ScZr2NbAu2 (P4/mmm, tetragonal) by r2SCAN -> formation energy -0.47 eV per atom
NaVO2 (Pnma, orthorhombic) by r2SCAN+U -> formation energy -2.20 eV per atom
MoO (P42/mmc) by r2SCAN+U -> formation energy -1.36 eV per atom
K3AuSn4 (Pmmn, orthorhombic) by r2SCAN -> formation energy -0.39 eV per atom
Mn2GeP (Pmma) by r2SCAN -> formation energy -0.33 eV per atom
Ra2AcSbO6 (P-3m1, trigonal) by r2SCANh -> formation energy -2.54 eV per atom
ThRu4B4 (P4_2/n, tetragonal), without spin polarization by r2SCAN -> formation energy -0.57 eV per atom
SrAl2O4 (Pc, monoclinic) by r2SCAN -> formation energy -3.22 eV per atom [lab value: SrAl2O4 (P21): formation enthalpy = -2325 kJ/mol, or -3.442 eV/atom (298 K, Barin's thermochemical tables)]
TaReGe (Pnma) by PBE -> formation energy -0.09 eV per atom
Ti2Ga (P6_3/mmc, hexagonal) by r2SCAN -> formation energy -0.46 eV per atom [lab value: formation enthalpy = -117 kJ/mol, or -0.4042 eV/atom (powder, 298 K, direct synthesis calorimetry)]
IrOF4 (C222_1, orthorhombic) by r2SCAN+rVV10 -> formation energy -1.42 eV per atom
TlMgBr3 (P63/mmc) by r2SCAN -> formation energy -1.40 eV per atom
Zr2TcAl3 (P6_3/mmc, hexagonal) by r2SCAN -> formation energy -0.61 eV per atom
ThTa4C5 (R-3m, rhombohedral), without spin polarization by r2SCAN -> formation energy -0.59 eV per atom
CuFeSeS (I-4m2, tetragonal) by r2SCAN -> formation energy -0.45 eV per atom
FePd (Pmmm) by r2SCAN -> formation energy -0.08 eV per atom
Na3BO3 (Imm2, orthorhombic) by r2SCAN -> formation energy -2.12 eV per atom
Ba2LaSc3O8 (P4mm) by PBE -> formation energy -3.20 eV per atom
Li2SrCaH6 (P4/mmm, tetragonal) by r2SCAN+rVV10 -> formation energy -0.60 eV per atom
MnOs (P6_3/mmc, hexagonal) by r2SCAN -> formation energy -0.02 eV per atom
FrCsSe2 (P6_3/mmc, hexagonal) by r2SCAN -> formation energy -1.10 eV per atom
TiSnO3 (R3m, rhombohedral) by r2SCAN+rVV10 -> formation energy -2.51 eV per atom
CuS (P4/nmm) by r2SCAN+rVV10 -> formation energy -0.12 eV per atom [lab value: CuS (hexagonal, P63/mmc): formation enthalpy = -53 kJ/mol]
Pb2Ti4O9F2 (C2/m, monoclinic) by r2SCAN -> formation energy -2.97 eV per atom